At the rVV10 level, monoclinic SnPb₃F₄Br₄ (space group Cm) (uniaxially strained by +1.6% along [010]) shows a maximum first-shell bond length around tin of 2.364 Å and a mean transverse normal strain of -0.563 %.
According to r2SCAN meta-GGA, cubic Zr₆In₂N (space group Fm3̄m) has a theoretical band gap of 0.00 eV.
According to optB88-vdW, SnWMoTe6 (space group Cm) has an average DOS within approximately ±0.2 eV of the Fermi level of 0.382 states/eV per atom.
At the AM05 level, monoclinic AgHg₂InSe₃S (space group Cm) (remark: doubtful: it includes the strain energy of another functional's geometry) shows an E_f of -0.29 eV/atom.
According to PET-MAD-S 1.6 (machine-learned potential), HfRuN (space group P4/nmm) has a C44 of 143.4 GPa, an isotropic Poisson ratio (VRH) of 0.236, a v_L (polycrystal) of 6.152 km/s, a v_t (polycrystal) of 3.615 km/s and a Debye temperature derived from elastic moduli of 514.3 K.
According to MACE-MPA-0 (machine-learned potential), monoclinic SrCa₂Zn₂P₄ (space group C2/m) has a mean atomic volume of 21.7 Å^3/atom.
At the PET-MAD-S 1.6 (machine-learned potential) level, GaAl3N4 (space group R-3m) (-1% biaxial strain in the (0001) plane) shows a mean atomic volume of 8.4 Å^3/atom.
At the PET-OMat-S (machine-learned potential) level, tetragonal BaCu₂Bi₂ (space group P4/nmm) shows a mean atomic volume of 26.3 Å^3/atom.
According to r2SCAN meta-GGA, Mg5ZnS2Se2Te2 (space group P1) has a mean atomic volume of 26.5 Å^3/atom.
According to PET-MAD-S 1.6+D3(BJ) (machine-learned potential), tetragonal In₄GeSb₂Te (space group I4̄2m) has an E_f of -0.21 eV/atom.
According to r2SCAN+rVV10, trigonal WSn₃S₆Te₂ (space group P3m1) (constrained to the WMo₃S₆Te₂ lattice) (remark: without LO-TO splitting) has a highest optical phonon frequency at Γ of 408 cm^-1.
At the r2SCAN meta-GGA level, tetragonal PtS (space group P4₂/mmc) (uniaxially strained by +2% along [100]) shows a mean atomic volume of 18.9 Å^3/atom. Experiment gives unstrained PtS (P42/mmc) a volume of 18.36 Å³/atom (diffraction).
At the DFT (PBEsol) level, InGa2AlAs4 (space group R3m) (on the lattice of InGa2AlP4) (remark: doubtful) shows an average high-frequency dielectric constant of 11.50 and a direction-averaged n(0) of 3.391.
At the DFT (PBEsol) level, orthorhombic Lu₃TaN₄ (space group Cmmm) shows a ρ of 13.11 g/cm3, a ⟨d_NN⟩ of 2.249 Å, an a-axis lattice constant of 6.520 Å, a unit-cell parameter b of 9.157 Å, a unit-cell edge length c of 3.233 Å and a mean bond length between the Lu site and its 6 nearest neighbours of 2.320 Å.
At the OFR2 level, LuTaO4 (space group Cmc21) shows an average electron effective mass of 1.73 m_e.
According to HSE06 hybrid DFT, monoclinic RbSnInBr₄Cl₂ (space group C2) ((001) plane strained biaxially by -2.4%, remaining dimensions unchanged) has a theoretical band gap of 2.97 eV.